ordered Mg0.25Zn0.75O (#121), +1.2% biaxial strain in the (001) plane by PBE0@PBE -> computed direct band gap 3.776 eV; vs measured: Mg0.25Zn0.75O (alloy, wurtzite, P63mc): band gap = 3.8 eV (film, 300 K, optical absorption)
ordered KCl0.5Br0.5 (#166), -1% biaxial strain in the (0001) plane by PBE0@PBE -> computed direct band gap 6.610 eV
ordered GaP0.5As0.5 (#8) by DFT (r2SCAN) -> computed direct band gap 1.558 eV; vs measured: GaP0.5As0.5 (alloy, F-43m): smallest direct gap = 2.04 eV (polycrystal, 1e+17 carriers per cm³, 300 K, electroreflectance)
wurtzite beryllia by HSE06@PBE -> computed direct band gap 9.287 eV; vs measured: band gap = 10.6 eV
ordered Ga0.2Al0.8P0.8As0.2 (#160), at 8 GPa by HSE06+D3(BJ) -> computed direct band gap 3.079 eV
LiAlH4 (I41/a), +2% uniaxial strain along [001], other dimensions held by HSE06@PBE -> computed direct band gap 4.896 eV
Ga5AlN6 (P3m1), -1% uniaxial strain along [11-20] by DFT-PBEsol -> computed direct band gap 2.110 eV
PbSi3C4 (#156) by GFN1-xTB (tight binding) -> computed direct band gap 2.651 eV
GeBiSbTe4, atomically thin sheet, +4% uniaxial strain in its plane, at right angles to a shortest lattice vector by HSE06@PBE -> computed direct band gap 1.069 eV
ordered W0.5Mo0.5Te2 (#187) by GW (G₀W₀@PBE) -> computed direct band gap 1.187 eV
rock-salt lead(II) selenide (#225), -0.8% biaxial strain in the (001) plane by DFT-PBE -> computed direct band gap 0.387 eV; vs measured: unstrained PbSe (rocksalt, Fm-3m): smallest direct gap = 0.29 eV (300 K)
ScNbP2Cl2 (#6), on the lattice of ScNbP2Br2 by hybrid DFT (HSE06) -> computed direct band gap 1.589 eV
GeSi3O8 (P3) by hybrid DFT (HSE06) -> computed direct band gap 6.774 eV
Si2N2O (Cmc21), +1.2% biaxial strain in the (001) plane by DFT-PBE -> computed direct band gap 4.701 eV
ordered Al0.75In0.25P (#215) by HSEsol -> computed direct band gap 2.326 eV
lithium sulphide (Li2S) (#225), on the lattice of Li2Se by GLLB-SC -> computed direct band gap 6.449 eV
cubic calcium difluoride, +3% uniaxial strain along [001] by HSE06@PBE -> computed direct band gap 9.578 eV; vs measured: unstrained CaF2 (Fm-3m): smallest direct gap = 12.1 eV (far-UV reflectance)
BaSrZr2O6 (Pmm2) by HSEsol -> computed direct band gap 5.084 eV
ordered Mg0.5Zn0.5O (#166) by DFT-PBEsol -> computed direct band gap 2.880 eV; vs measured: Mg0.5Zn0.5O (alloy, P63mc): band gap = 4.5 eV (film)
ordered BiTe0.5Se0.5 (#156), +2.25% biaxial strain in the (0001) plane by DFT (LDA) (remark: doubtful: the gap is so narrow that the bands may be crossed or inverted) -> computed direct band gap 0.094 eV
lonsdaleite (carbon), -0.8% biaxial strain in the (0001) plane by non-SCC DFTB (tight binding) -> computed direct band gap 7.704 eV; vs measured: unstrained C (diamond, Fd-3m): smallest direct gap = 7.3 eV (Γ25'v to Γ15c)
PbHgS2 (#156) by r2SCAN+rVV10 -> computed direct band gap 1.132 eV
lanthanum yttriate (LaYO3) (#156) by hybrid DFT (HSE06) -> computed direct band gap 6.045 eV
calcium dichloride (CaCl2) (#225) by GW (G₀W₀@PBE) -> computed direct band gap 7.739 eV; vs measured: CaCl2 (Pnnm): band gap = 10.5 eV (single crystal, XPS and quantum yield)
InGa4AlN6 (P3m1), -2% uniaxial strain along [0001] by revPBE -> computed direct band gap 1.277 eV
ordered Ba0.5Sr0.5TiO3 (#99) by PBE0+D3(BJ)-ATM -> computed direct band gap 4.098 eV; vs measured: Ba0.5Sr0.5TiO3 (alloy, Pm-3m): smallest direct gap = 3.96 eV (film, optical transmittance)
PbGe2SiO8 (P3m1) by DFT (r2SCAN) -> computed direct band gap 1.760 eV
boron antimonide (BSb), atomically thin sheet by DFT-PBE -> computed direct band gap 0.318 eV
caesium iodide (CsI) (#225), +1.5% biaxial strain in the (001) plane by GW (G₀W₀@PBE) -> computed direct band gap 5.891 eV; vs measured: unstrained CsI (B2 (CsCl-type), Pm-3m): band gap = 6.3 eV
hexagonal WO3 (P6/mmm), at 6 GPa by DFT (LDA) -> computed direct band gap 1.414 eV; vs measured: WO3 (P21/c) at ambient pressure: smallest direct gap = 3.5 eV (direct optical gap, photoelectrochemical)
disodium disilicate (Na2Si2O5) (#123), +0.5% biaxial strain in the (100) plane by HSEsol -> computed direct band gap 4.439 eV
Sn3MgO4 (#38) by GW (G₀W₀@PBE) -> computed direct band gap 2.765 eV